Simulation summary

We ran r2SCAN meta-GGA on a two-dimensional crystal of CdBr<sub>2</sub> (cadmium bromide) (-0.75% biaxial strain in its plane) and found that its frequency of the lowest Γ-point optical mode (negative values denote imaginary frequencies) is 75.51 1/cm.
We ran GFN1-xTB (tight binding) on rock-salt indium nitride (+1.5% biaxial strain in the (001) plane) and found that its strain energy E<sub>s</sub> is 6.638 meV/atom and its avg. in-plane stress (+ = tension) is 4.348 GPa.
We ran GFN1-xTB (tight binding) on alpha-tin [No. 227] and found that its Voigt–Reuss–Hill shear modulus is 17.48 GPa, its Hill Young's modulus E<sub>H</sub> is 47.70 GPa, its second-order elastic constant C<sub>11</sub> is 74.54 GPa, its second-order elastic constant C<sub>12</sub> is 50.71 GPa, its second-order elastic constant C<sub>44</sub> is 22.60 GPa and its Poisson's ratio (Voigt–Reuss–Hill average) is 0.364. When Sn (Fd-3m) is measured, the C11 is 69 GPa (inelastic neutron scattering), the C12 is 29 GPa (diamond) and the C44 is 36.2 GPa (gray tin). When Sn (I41/amd) is measured, the shear modulus is 18.4 GPa (cast) and the Young's modulus is 55 GPa (polycrystal, rolled). When Sn (tetragonal, I41/amd) is measured, the Poisson's ratio is 0.33 (298 K).
When WGe2SiO8 [Imm2] (at 4 GPa) is calculated with LAK (remark: doubtful: so small a gap may close between the k-points), the calculated electronic band gap is 0.06 eV.
We ran PET-OMat-S (machine-learned potential) on face-centered cubic gold (-0.8% uniaxial strain along [001]) and found that its volume per atom is 17.9 Å^3/atom. In the lab, unstrained Au (Fm-3m) shows a volume of 16.88 Å³/atom (293 K, diffraction).
We ran optB88-vdW on Al<sub>2</sub>TiO<sub>5</sub> (aluminum titanate) [No. 36] (+3% uniaxial strain along [010], other dimensions held) and found that its calculated E<sub>g</sub>^dir is 3.255 eV.
We ran vdW-DF-C09 on Ni3Sn3Sb [Cm] and found that its DOS within ~0.2 eV of E<sub>F</sub> is 0.437 states/eV per atom.
When LiCH3S3 [Pna21] is calculated with r²SCAN+D4 (remark: doubtful), the m<sub>h</sub>* (harmonic average over directions) is 3.145 m₀.